| crystal | symmetry | method | remark | formation energy from the elements [eV per atom] | measured |
|---|---|---|---|---|---|
| Sr4Rh2Au2CN | I4/mmm | WC | - | -0.60 | - |
| C₁₁H₂₄Cl₆Al₂Te₂ | No. 2 | DFT (LDA) | doubtful: it includes the strain energy of another functional's geometry | -0.44 | - |
| Ca₃Ag₄In₂ | No. 12 | DFT-PBEsol | - | -0.34 | - |
| ordered Ga₀.₆₂₅Al₀.₃₇₅Te₀.₁₂₅Se₀.₈₇₅ | No. 156 | DFT (LDA) | doubtful: it includes the strain energy of another functional's geometry | -0.55 | - |
| CaCrF₆ | No. 225 | vdW-DF-C09 | - | -3.16 | - |
| Na₄ZnSb₂ | No. 166 | DFT-PBEsol | - | -0.32 | - |
| PbHgTe₂ | No. 5 | DFT (r2SCAN) | - | -0.25 | - |
| Ti₄InCN₂ | No. 187 | DFT-PBEsol | - | -1.27 | - |
| In₂GaP₂As | No. 44 | DFT (r2SCAN) | - | -0.39 | - |
| TiMnFeGa | No. 215 | MACE-MPA-0 (machine-learned potential) | - | -0.32 | - |
| In4NP2Sb | Pm | DFT-PBEsol | - | 0.05 | - |
| Sr₃Zn₄Si₂ | No. 12 | DFT-PBEsol | - | -0.35 | - |
| Pd3In2 | P-3m1 | hybrid DFT (HSE06) | doubtful: it includes the strain energy of another functional's geometry | -0.55 | - |
| GeCoSi | No. 62 | DFT (LDA) | doubtful: it includes the strain energy of another functional's geometry | -0.21 | - |
| Y₂As | No. 129 | DFT-PBEsol | - | -0.99 | - |
| ErCu2As2 | P-3m1 | DFT (r2SCAN) | - | -0.84 | - |
| CaIrGa6 | P4/mmm | r²SCAN+rVV10 | doubtful: it includes the strain energy of another functional's geometry | -0.45 | - |
| FeRh₂Al₄ | No. 139 | MACE-MPA-0 (machine-learned potential) | - | -0.72 | - |
| Hf₃Au₅ | No. 123 | DFT (r2SCAN) | - | -0.58 | - |
| CdSnZn₂O₄ | No. 44 | mBEEF | doubtful: it includes the strain energy of another functional's geometry | -1.15 | - |
| ordered Cd₀.₈₇₅Mg₀.₁₂₅S₀.₇₅Se₀.₂₅ | No. 156 | DFT-PBEsol | - | -0.69 | - |
| Hf₂TiO | No. 9 | DFT-PBEsol | - | -1.41 | - |
| C₄H₉NO₄Te | No. 7 | r²SCAN+D3(BJ) | - | -0.59 | - |
| BiInS₃ | No. 36 | DFT (LDA) | - | -0.53 | - |
| triniobium aluminide (Nb₃Al) | No. 123 | DFT-PBEsol | - | -0.16 | Nb3Al (Pm-3n): formation enthalpy -77 kJ/mol (powder, 298 K, Knudsen effusion vapour pressure) |
| Au₂CuIn₄ | No. 166 | hybrid DFT (HSE06) | - | -0.18 | - |
| Pb₂CdSnS₄ | No. 99 | LAK | doubtful: it includes the strain energy of another functional's geometry | -0.66 | - |
| ordered Ba₀.₅Sr₀.₅FeO₃ | No. 123 | OFR2 | doubtful: it includes the strain energy of another functional's geometry | -2.11 | - |
| MgCdZn2O4 | Pmm2 | DFT-PBEsol | - | -1.66 | - |
| Co₃Ni₅ | No. 123 | PET-OMat-S (machine-learned potential) | - | -0.01 | - |
| SrPtPb | No. 198 | BEEF-vdW | - | -0.59 | - |
| Na₃CrCl₆ | No. 163 | DFT-PBEsol | - | -1.58 | formation enthalpy -415.7 kcal/mol |